* CdCN$_2$ (No. 166): HSE06 calculated direct band gap 3.70 eV
* stannite CdCu$_2$GeSe$_4$: HSE06 calculated direct band gap 0.93 eV, calculated band gap in the presence of spin-orbit coupling 0.85 eV, ρ 5.58 g/cc, energy relative to competing phases -13 meV per atom [expt.: band gap = 1.2 eV (tetragonal stannite, single crystal, 300 K, optical absorption), band gap = 1.14 eV (powder, external quantum efficiency edge), density = 5.45 g/cm³ (α, stannite type)]
* ZnLa$_2$O$_4$ (No. 62): HSE06 calculated direct band gap 4.40 eV, ρ 5.60 g/cc, energy relative to competing phases 36 meV per atom
* Al$_2$CuLiSe$_4$ (No. 82): HSE06 calculated direct band gap 3.01 eV